DFT results

| Compound | Space group | System | Theory | Remark | Result | experiment |
|---|---|---|---|---|---|---|
| Ge2MoN4 | P21/m | - | DFT-r2SCAN | - | volume 13.0 Å³/atom | - |
| AgCu$_{2}$SbS$_{4}$ | I-42m | - | DFT-r2SCAN | - | density 4.83 g/cm³; energy above competing phases 18 meV/atom; cohesive energy 3.39 eV/atom | - |
| SrC$_{2}$ (strontium carbide) | P2 | - | DFT-HSE06 | - | computed band gap 0.73 eV | - |
| CoRuAs$_{4}$ | P2/m | - | DFT-r2SCAN | - | shear modulus 111 GPa; Young's modulus 267 GPa | - |
| MnCoSi$_{2}$ | P2$_{1}$ | - | DFT-r2SCAN | - | largest atomic moment 1.79 μB; magnetisation 0.54 T; size of the spin polarisation at Fermi level 68 %; lead of parallel spins over the best other order 17 meV per magnetic atom | - |
| Pd2Tl2Sn | P-3m1 | no spin | r2SCAN+rVV10 | - | volume 21.3 Å³/atom | - |
| Fe$_{3}$MoO$_{6}$ | R3 | - | r2SCAN+U | - | volume 10.6 Å³/atom | - |
| Ba$_{2}$LaRuNb$_{4}$O$_{15}$ | P4/mbm | - | DFT-r2SCAN | - | formation energy -2.96 eV/atom | - |
| Mn$_{4}$O$_{5}$(OH)$_{3}$ | P1 | - | r2SCAN+U | - | volume 8.6 Å³/atom | - |
| LuGa$_{3}$ | I4/mmm | - | DFT-r2SCAN | - | net magnetic moment 0.00 μB/atom | - |
| Cs8CrAs14O4 | C2 | (011) surface, no spin | r2SCAN+rVV10 | - | surface energy 0.19 J/m2 | - |
| Cd$_{2}$O(OH)F | C2/m | - | r2SCAN+rVV10 | - | shear modulus 22 GPa; Young's modulus 60 GPa | - |
| Mg$_{2}$O | P2$_{1}$/m | - | DFT-r2SCAN | - | volume 13.6 Å³/atom | - |
| Y$_{2}$Mg$_{4}$C$_{3}$Se | R-3m | - | DFT-r2SCAN | - | density 3.56 g/cm³; energy above competing phases 306 meV/atom; cohesive energy 4.31 eV/atom; states at Fermi level 0.05 per eV per atom | - |
| Zn$_{3}$RuO$_{5}$ | Pnma | - | DFT-r2SCAN | - | net magnetic moment 0.00 μB/atom | - |
| Mg$_{4}$(CN$_{2}$)N$_{2}$ | Pnma | - | diffusion Monte Carlo on cohesion (with LDA's fixed nodes) | - | cohesive energy by diffusion Monte Carlo 4.41 eV per atom | - |
| Cu$_{4}$FeGaRh$_{4}$O$_{11}$ | P3m1 | - | r2SCAN+U | - | formation energy -1.10 eV/atom | - |
| CuAuO(SeO$_{3}$) | P-1 | - | r2SCAN+rVV10 | - | density 6.64 g/cm³; energy above competing phases 67 meV/atom; cohesive energy 3.72 eV/atom | - |
| MgTa$_{2}$O$_{4}$ | Pbcn | spin-paired calculation | DFT-r2SCAN | - | formation energy -2.72 eV/atom | - |
| Cu$_{2}$Au$_{2}$TiO$_{4}$ | P2$_{1}$ | - | r2SCAN+U | - | net magnetic moment 0.01 μB/atom | - |
| Cs2NiFeO4 | P21 | - | r2SCAN+U | - | formation energy -1.47 eV/atom | - |
| beta-iron(II) molybdate | - | - | r2SCAN+U | not an altermagnet | spin polarisation of a current along its best direction 0.00 %; largest altermagnetic splitting 0.00 eV; mean altermagnetic splitting 0.000 eV | - |
| Ta$_{2}$NbO$_{8}$ | P2 | - | DFT-r2SCAN | - | density 6.61 g/cm³; cohesive energy 6.95 eV/atom | - |
| GeP$_{2}$ (germanium diphosphide) | Pbam | - | DFT-r2SCAN | - | net magnetic moment 0.00 μB/atom | - |
| klockmannite copper(II) selenide | - | spin-paired calculation | r2SCAN+rVV10 | - | volume 19.6 Å³/atom | CuSe (P63/mmc): volume 19.31 Å³/atom (diffraction) |
| MgTe (magnesium telluride) | P4/nmm | - | r2SCAN+rVV10 | - | net magnetic moment 0.00 μB/atom | - |
| Li$_{3}$Be$_{2}$(PO$_{4}$)F$_{4}$ | R3 | - | DFT-r2SCAN | - | formation energy -3.02 eV/atom | - |
| Pt$_{2}$Au$_{2}$ZrO$_{5}$ | Pm | - | DFT-r2SCAN | - | density 12.13 g/cm³; energy above competing phases 78 meV/atom; cohesive energy 5.15 eV/atom; states at Fermi level 0.11 per eV per atom | - |
| Sr$_{2}$Th$_{4}$H$_{13}$ | Pmm2 | (110) facet | DFT-r2SCAN | - | surface energy 0.83 J/m2 | - |
| Bi$_{3}$GaTe$_{6}$ | P2$_{1}$/m | - | r2SCAN+rVV10 | - | volume 34.5 Å³/atom | - |
| Co2P | Fm-3m | - | r2SCAN+rVV10 | - | bulk modulus 250 GPa | - |
| ZrRu2O5 | P21/c | - | DFT-r2SCAN | - | density 6.91 g/cm³; energy above competing phases 119 meV/atom; cohesive energy 6.02 eV/atom; states at Fermi level 0.31 per eV per atom | - |